compound	space group	system	observed	theory	remark	net spin moment [Bohr magnetons per atom]
MnNiV2O7	C2	-3% uniaxial strain along [001]	-	HSE06	not the ground state; doubtful: it relaxed to a cell whose proportions differ from the given one's by over 8%	0.64
L12 Ni$_3$Fe	-	-	saturation moment per atom 1.183 μB (magnetic induction)	r2SCAN	-	1.31
BaMnWO$_6$	P312, trigonal	-	-	LAK	-	0.33
MnGa$_2$	P4/mmm, tetragonal	-	-	LDA	-	0.44
Co$_2$NiAg$_3$	P3m1, trigonal	-	-	PBEsol	-	0.66
V$_2$CrB$_6$	P6/mmm, hexagonal	-	-	r2SCAN	-	0.15
L12 CoPt$_3$	-	-	saturation moment per atom 0.61 μB	HSE06	-	0.79
Ba$_2$MnO$_3$	P-3m1, trigonal	pressure: 4 GPa	-	LDA+U	-	0.83
CoCu$_5$Al$_4$	P3m1, trigonal	-	-	r2SCAN+rVV10	-	0.19
Ti$_4$CoAu$_3$	P4/mmm, tetragonal	-	-	PBEsol	doubtful	0.08
NiAlCl$_6$	C2/m, monoclinic	under biaxial strain of +1.5% in the (100) plane	-	LDA	-	0.12
SrNiO3	Pm-3m	-	-	PBEsol	doubtful	0.26